## 2H-CdI₂
HSE06+D3 results
computed least direct gap: 3.66 eV
density: 5.93 g/cm³
measured: density 5.679 g/cm³ (CdI2 type, X-ray density); CdI2 (P63mc): smallest direct gap 3.8 eV (at an unstated temperature, by optical reflectivity, on a single crystal)